Simulation summary

| formula | symmetry | case | method | remark | result | experiment |
|---|---|---|---|---|---|---|
| Ti$_5$K$_2$Te$_8$ | Pm, #6 | - | DFT-r2SCAN | the magnetic order is undecided | maximum local moment m$_{max}$ 1.22 μB; energy by which FM order is favored over the best competing order 0.0 meV per magnetic atom | - |
| AgCuFeCrO4 | Pmc21 | - | r2SCAN+U | - | heat of formation -1.46 eV/atom | - |
| LiCuNi3O8 | R-3m | - | r2SCAN+U | - | maximum local moment m$_{max}$ 1.02 μB; μ$_{0M}$ 0.00 T; energy by which FM order is favored over the best competing order -36 meV per magnetic atom | - |
| ZrNbFe2Co2AlSn | P-4m2 | - | r2SCAN+rVV10 | - | volume per atom 14.3 Å³ per atom | - |
| ScCaRbS$_3$ | P2$_1$/m, #11 | - | r2SCAN+rVV10 | - | heat of formation -2.14 eV/atom | - |
| NiZn$_3$S$_5$ | Pmn2$_1$, #31 | - | r2SCAN+rVV10 | - | heat of formation -0.76 eV/atom | - |
| InCu$_2$LaO$_5$ | I4/mcm, #140 | - | DFT-r2SCAN | - | D$_{calc}$ 7.21 g cm⁻³; ΔE vs. competing phases 136 meV/atom; cohesive energy of the solid 4.91 eV/atom | - |
| V4MnIr | P3m1 | - | DFT-r2SCAN | - | D$_{calc}$ 9.48 g cm⁻³; cohesive energy of the solid 5.19 eV/atom; total DOS at the Fermi energy 0.533 per eV per atom | - |
| PtMn$_5$As$_2$ | P$\bar{4}$m2, #115 | - | r2SCAN+rVV10 | - | E$_{FM}$ − E$_{min}$ (minimum over collinear and non-collinear orders) 150 meV per magnetic atom | - |
| FeCa$_3$O$_4$ | Pmmm, #47 | - | DFT-r2SCAN | - | volume per atom 13.2 Å³ per atom | - |
| Ru$_5$Fe$_3$Ba$_2$K$_2$As$_4$P$_4$ | Cmm2, #35 | no spin | DFT-r2SCAN | - | volume per atom 20.1 Å³ per atom | - |
| GaAl3O6 | I41/amd | - | DFT-r2SCAN | - | theoretical smallest valence-to-conduction band separation at the same k-point 5.08 eV | GaAl3O6 (alloy, R-3c): band gap = 7.88 eV (film, XPS energy-loss onset) |
| HfFe$_2$O$_5$ | Cmcm, #63 | - | DFT-r2SCAN | - | net magnetic moment μ 0.00 μB/atom | - |
| SnAl$_2$ZnO$_5$ | Cm, #8 | - | r2SCAN+rVV10 | - | D$_{calc}$ 5.24 g cm⁻³; ΔE vs. competing phases 70 meV/atom; cohesive energy of the solid 5.54 eV/atom; total DOS at the Fermi energy 0.00 per eV per atom | - |
| HB$_3$O$_5$(201) surface | P2$_1$, #4 | - | DFT-r2SCAN | - | γ$_{surf}$ 0.48 J m-2 | - |
| F5 Ge1 La1 Mn1 Sr2 | P63mc, hexagonal | - | r2SCAN+U | - | heat of formation -3.21 eV/atom | - |